1. tetragonal AuZn8 in I4/mmm, no. 139: DFT-r2SCAN average volume per atom 14.6 Å³ per atom
2. tetragonal Hg2ZnS2Se in I4mm, no. 107: DFT (LDA) average volume per atom 19.4 Å³ per atom
3. orthorhombic GaAlSe3 in Cmc21, no. 36, under biaxial strain of -1.2% in the (010) plane: rev-vdW-DF2 average volume per atom 22.8 Å³ per atom
4. AuCuS in Cmcm: PBE0 average volume per atom 19.3 Å³ per atom
5. monoclinic CsLiCdSe2 in Cm, no. 8: DFT-PBEsol (remark: doubtful: it relaxed to a cell whose proportions differ from the given one's by over 8%) average volume per atom 27.8 Å³ per atom
6. NaLiTlPO4 in I-4: DFT-PBEsol average volume per atom 13.1 Å³ per atom
7. monoclinic UIr in P21/c, no. 14: CHGNet 0.3.0 (machine-learned potential) average volume per atom 20.3 Å³ per atom; vs measured: UIr (P21): volume 20.57 Å³/atom (diffraction)
8. rhombohedral Cs2SrTe2O8 in R-3m, no. 166: MS0 average volume per atom 20.0 Å³ per atom
9. orthorhombic AlSeCl in Pmmn, no. 59, at 1.5 GPa: rev-vdW-DF2 average volume per atom 20.8 Å³ per atom
10. Ir3RuO8 in Immm, +3% uniaxial strain along [100]: DFT-HSE06 average volume per atom 10.5 Å³ per atom
11. cubic Mg2RuH6 in Fm-3m, no. 225, +2% axial strain in the [111] direction: DFT-PBEsol average volume per atom 8.0 Å³ per atom
12. orthorhombic ordered Sn0.25Ge0.75Te in Pmmm, no. 47, at 1 GPa: DFT (LDA) average volume per atom 26.5 Å³ per atom
13. TlSbTe2 in R-3m, at 1.5 GPa: DFT-r2SCAN average volume per atom 32.8 Å³ per atom; vs measured: TlSbTe2 (R-3m) at ambient pressure: volume 32.93 Å³/atom (diffraction)
14. ZnIn2O4 in Cmcm: SevenNet-0 (machine-learned potential) average volume per atom 12.3 Å³ per atom
15. triclinic C10H10Cl2HgN6O2 in P-1, no. 2: HSE06+D3(BJ) average volume per atom 11.2 Å³ per atom; vs measured: volume 11.54 Å³/atom (298 K, diffraction)
16. CrCo2 in Cmcm, +2% biaxial strain in the (001) plane: DFT-PBEsol average volume per atom 10.5 Å³ per atom